DFT results

Calculations on neutral scandium on the gallium site in GaSc<sub>3</sub>O<sub>6</sub> (R-3, rhombohedral) (40-atom cell) with r2SCAN yield a theoretical largest energy gap near the Fermi level of 4.764 eV and a theoretical HOMO-LUMO energy gap ΔE<sub>HL</sub> of 4.764 eV.
Calculations on an antimony-on-sulfur substitution (next to 3 Mo) in WMoS<sub>2</sub>Te<sub>2</sub> (P3m1, trigonal) (12.5% Sb) with LDA yield a theoretical largest energy gap near the Fermi level of 0.252 eV and a theoretical HOMO-LUMO energy gap ΔE<sub>HL</sub> of 0.000 eV.
Calculations on CdAl<sub>2</sub>Se<sub>4</sub> (I4<sub>1</sub>/amd, tetragonal) with PBE yield a theoretical largest energy gap near the Fermi level of 1.492 eV and a theoretical HOMO-LUMO energy gap ΔE<sub>HL</sub> of 1.492 eV. In the lab, CdAl2Se4 (I-4) shows a band gap of 3.08 eV (13 K, optical energy gap).
Calculations on neutral bromine on the iodine site in CsGeBr<sub>2</sub>I (Pm, monoclinic) (30-atom cell) with PBEsol yield a theoretical largest energy gap near the Fermi level of 0.468 eV and a theoretical HOMO-LUMO energy gap ΔE<sub>HL</sub> of 0.468 eV.
Calculations on a neutral lithium monovacancy in chalcopyrite LiInTe<sub>2</sub> (32-atom cell) with PBEsol yield a theoretical largest energy gap near the Fermi level of 1.369 eV and a theoretical HOMO-LUMO energy gap ΔE<sub>HL</sub> of 0.000 eV. As measured, undoped LiInTe2 (chalcopyrite, I-42d) has a band gap of 1.46 eV.
With LDA, we obtain for a neutral phosphorus monovacancy in cubic AlP (54-atom cell) a theoretical largest energy gap near the Fermi level of 1.065 eV and a theoretical HOMO-LUMO energy gap ΔE<sub>HL</sub> of 0.000 eV. Experiment gives undoped AlP (zincblende, F-43m) a band gap of 2.4 eV (indirect).
Calculations on BaCdPF (P4/nmm, tetragonal) with PBE+D3(BJ) yield a theoretical largest energy gap near the Fermi level of 1.198 eV and a theoretical HOMO-LUMO energy gap ΔE<sub>HL</sub> of 1.198 eV.
Calculations on a germanium-on-phosphorus substitution in BaZrP<sub>2</sub>O<sub>8</sub> (P-3m1, trigonal) (1 in 6) with PBEsol yield a theoretical largest energy gap near the Fermi level of 3.978 eV and a theoretical HOMO-LUMO energy gap ΔE<sub>HL</sub> of 0.000 eV.
Calculations on a selenium-on-chlorine substitution (site 2 of 4) in SbI<sub>3</sub>Cl<sub>8</sub> (P-1, triclinic) (1 in 24) with PBE+D3(BJ) (remark: doubtful) yield a theoretical largest energy gap near the Fermi level of 0.413 eV.
Calculations on a neutral germanium monovacancy (site 1 of 4) in Ge<sub>2</sub>SiN<sub>4</sub> (Pm, monoclinic) (42-atom cell) with r2SCAN yield a theoretical largest energy gap near the Fermi level of 2.125 eV and a theoretical HOMO-LUMO energy gap ΔE<sub>HL</sub> of 0.720 eV.
With mBJ, we obtain for ReSTe (I-4m2, tetragonal) a theoretical largest energy gap near the Fermi level of 0.312 eV and a theoretical HOMO-LUMO energy gap ΔE<sub>HL</sub> of 0.312 eV.
With BLYP+D3, we obtain for ordered GaP<sub>0.5</sub>As<sub>0.5</sub> (R3m, rhombohedral) a theoretical largest energy gap near the Fermi level of 1.064 eV and a theoretical HOMO-LUMO energy gap ΔE<sub>HL</sub> of 1.064 eV. When GaP0.5As0.5 (alloy, F-43m) is measured, the band gap is 2.0 eV (300 K).